DFT results

crystal  symmetry  case  theory  remark  result  experiment
wurtzite OZn  -  N_O, with 5.56% nitrogen  PBEsol  -  maximum local spin moment 0.232 μB  -
ordered CdTe₀.₇₅Se₀.₂₅  No. 215  Cdᵢ (q = 0), cell size N_atoms = 32  vdW-DF-C09  -  maximum local spin moment 0.000 μB  -
CuAlCr4S8  I-4m2  -  PBE  -  maximum local spin moment 2.669 μB  CuAlCr4S8 (orthorhombic distorted breathing pyrochlore, Imm2): ordered moment = 2.2 μB (for Cr, 2 K, powder neutron diffraction)
MnS  No. 166  -  LDA (VWN)  -  maximum local spin moment 4.082 μB  MnS (α, Fm-3m): ordered moment = 5 μB (for Mn, 4.2 K)
Ti2NbVO8  P1  -  r2SCAN  -  maximum local spin moment 1.204 μB  -
Fe₂HfO₆Sr  No. 146  -  r2SCAN  -  maximum local spin moment 3.976 μB  -
AuCr₂GaO₄  No. 12  ε_biaxial = -1%, strain plane (001) in the ordered-cell basis  HSE06  not the ground state  maximum local spin moment 2.415 μB  -
Ag₂Cl₆Re  No. 148  nanosheet, layer count 1  LDA  -  maximum local spin moment 2.027 μB  -
BrCrLiP  No. 156  -  PBE  -  maximum local spin moment 3.407 μB  -
VNbO4  Imm2  (100) surface, 7.9 Å film  HSE06+D3(BJ)  -  maximum local spin moment 1.393 μB  -
InGa2AlO6  R3  Pb substituting for In, 1 in 4  PBE+D3(BJ)  -  maximum local spin moment 0.410 μB  -
L10 FeNi  No. 123  Cᵢ (q = 0), (001)-oriented, in-plane biaxial strain of -4.5%, supercell size 32 atoms  PBEsol  doubtful  maximum local spin moment 2.368 μB  -
NiO  No. 166  Oᵢ (q = 0), cell size N_atoms = 28  PBE  -  maximum local spin moment 1.318 μB  -
Li₁₆N₈Nb₂O  No. 148  V_N (q = 0) (site 1 of 2), cell size N_atoms = 27  PBEsol  -  maximum local spin moment 0.308 μB  -
CrGeTe₃  No. 148  -  r²SCAN+rVV10  -  maximum local spin moment 3.262 μB  ordered moment = 3 μB (layered van der Waals crystal, ferromagnetic, single crystal, for Cr, 10 K, magnetization)
O₄SiTi  No. 5  Nb_Ti, 1-in-6 replacement  PBEsol  doubtful  maximum local spin moment 0.246 μB  -
ordered Ge₂.₅Si₀.₅N₄  No. 6  V_Ge (q = 0) (site 4 of 5), cell size N_atoms = 28  PBEsol  doubtful  maximum local spin moment 0.761 μB  -
TiGe3O8  C2/m  N substituting for O (site 2 of 3), 6.25% N  PBEsol  doubtful  maximum local spin moment 0.304 μB  -
CuO₂Zn  -  (110) surface slab, ~8 Å slab cut parallel to {110} of the tetragonal parent structure, with Mg occupying the outermost Cu sites  optB88-vdW  doubtful: the run may have ended in a false, metastable or unconverged electronic or spin state  maximum local spin moment 0.000 μB  -
CaMnO₆SrTi  No. 47  -  r2SCAN  -  maximum local spin moment 2.512 μB  -
TiPtSe2Te2  P-3m1  -  HSE06  -  maximum local spin moment 0.194 μB  -
Br₁₂Ir₂MnTi  No. 5  -  r2SCAN  -  maximum local spin moment 4.339 μB  -
ordered TiTa₀.₅Nb₀.₅O₄  No. 71  -  PBEsol  -  maximum local spin moment 0.270 μB; ΔE_mix vs. Cmmm TiTaO₄ and Cmmm TiNbO₄ -2.315 meV per atom  -
FePS₃  No. 12  nanosheet, layer count 1  LDA  doubtful: the k-mesh, or the interpolation on it, may be too coarse  maximum local spin moment 3.194 μB  -